Within LDA, ZrPtGe (F-43m) (under 4.5 GPa) is found to have a calculated bandgap of 1.32 eV.
L10 MnRh (P4/mmm) was studied in HSE06, where its calculated bandgap equals 0.00 eV.
ilmenite-type ZnGeO3 (+1.2% (0001) biaxial strain) was studied in HSE06, where its calculated bandgap equals 4.21 eV.
NaAg4Cl5 (I4/mmm) (+1.5% strain applied along the [001] axis) was studied in rev-vdW-DF2, where its calculated bandgap equals 1.00 eV.
InS (Pnnm) (-2.4% (100) biaxial strain) was studied in HSE06 (remark: doubtful: the result may owe much to the strain of another method's geometry), where its calculated bandgap equals 2.60 eV. Experiment gives unstrained InS (orthorhombic, Pnnm) a band gap of 2.11 eV (single crystal, 10 K, optical absorption).
Within HSE06, ZrMo3Ge2 (I4mm) is found to have a calculated bandgap of 0.00 eV.
Within vdW-DF3-opt2, Ga7Sb5As2 (R3m) (at 1 GPa) is found to have a calculated bandgap of 0.00 eV.
BeCd3Te4 (I-42m) was studied in GW (G₀W₀@r²SCAN), where its calculated bandgap equals 2.23 eV.
cubic double perovskite Cs2KInCl6 was studied in LDA, where its calculated bandgap equals 3.75 eV.
NiCo2Pt (P4/mmm) was studied in HSE06, where its calculated bandgap equals 0.00 eV.
Within r²SCAN, CaSc2Au3 (P4/mmm) is found to have a calculated bandgap of 0.00 eV.
C2BiO3 (C2/m) was studied in TPSSh, where its calculated bandgap equals 3.27 eV.
Ti3Ru5 (P-6m2) was studied in rev-vdW-DF2, where its calculated bandgap equals 0.00 eV.
Within vdW-DF3-opt2, Ca2BiSbO6 (R3) is found to have a calculated bandgap of 2.35 eV.
Within HSE06, Pt2AgGa2 (P-3m1) is found to have a calculated bandgap of 0.00 eV.
Within PBEsol, MgGdCu2 (Fm-3m) is found to have a calculated bandgap of 0.00 eV.